[rMS-RPBEl] Ti2AlC MAX phase in P63/mmc: density of states within about 0.4 eV of the Fermi level = 0.380 states/eV per atom
[hybrid DFT (HSE06)] Nb5Ir4Pd in P4/mmm (remark: doubtful: it includes the strain energy of another functional's geometry): energy of formation = -0.6 eV/atom
[DFT-PBEsol] Pt5Ga3 in Pbam: volume = 15 Å³/atom; vs experimental value: Pt5Ga3 (Cmmm): volume 14.74 Å³/atom (diffraction)
[PET-OMAD-S+D3(BJ) (machine-learned potential)] Sb3AsS6 in P21/m, Bi_S (site 3 of 6), 1 in 24: substitution energy = 1.5 eV
[r2SCAN+rVV10] CdHgOSe in Pca21: density of states within about 0.4 eV of the Fermi level = 0.244 states/eV per atom
[DFT (r2SCAN)] Si7GeSn6 in Imm2: lattice constant a = 4.181 Å, lattice constant b = 4.202 Å, lattice constant c = 41.81 Å
[hybrid DFT (HSE06)] ordered Ba2.5Sr2.5Mg in C2/m, neutral V_Ba (next to 4 Ba and 8 Sr), 36-atom cell: density of states within about 0.4 eV of the Fermi level = 1.156 states/eV per atom
[PET-OMat-S (machine-learned potential)] 4H-Ag in P63/mmc, Cu substituting for Ag (site 2 of 2), 1 in 36: substitution energy = 0.4 eV
[hybrid DFT (HSE06)] Fe2CoPt3, (010) slab, about 11 Å thick ({110} on the underlying tetragonal axes): net moment = 1.7 μB/atom
[DFT-PBEsol] Mn3Si in Fm-3m, Ni_Si, 1 in 8 (remark: doubtful): density of states within about 0.4 eV of the Fermi level = 1.029 states/eV per atom, spin polarisation near the Fermi level = 63.64 %, net spin moment of the cell = 5.059 μB, largest spin moment on one atom = 2.257 μB
[DFT (r2SCAN)] CrMn2Ga in Fm-3m, neutral Mn_Cr, 32-atom cell (remark: doubtful: the cell isn't fully relaxed): density of states within about 0.4 eV of the Fermi level = 0.834 states/eV per atom, spin polarisation near the Fermi level = -37.30 %, net spin moment of the cell = 80.99 μB, largest spin moment on one atom = 3.667 μB
[hybrid DFT (HSE06)] LiAs in P21/c, (001) slab, 9.4 Å film: ionization energy = 4.3 eV
[DFT (LDA)] scheelite-type SrMoO4 in I41/a, Ag substituting for Sr, 1 in 4 (remark: doubtful: it includes the strain energy of another functional's geometry): substitution energy = 8.8 eV
[DFT (r2SCAN)] CaPdBi, (100) slab, about 11 Å thick (on the ordered crystal's own axes), with Sb for the outermost Bi: work function = 4.0 eV
[mBEEF] Hg4SeTe3 in Pmn21: calculated gap between filled and empty levels = 0.027 eV
[DFT (r2SCAN)] TiVCrMn in P4mm, (110) surface, 4.1 Å film: mean distance to the nearest neighbour = 2.281 Å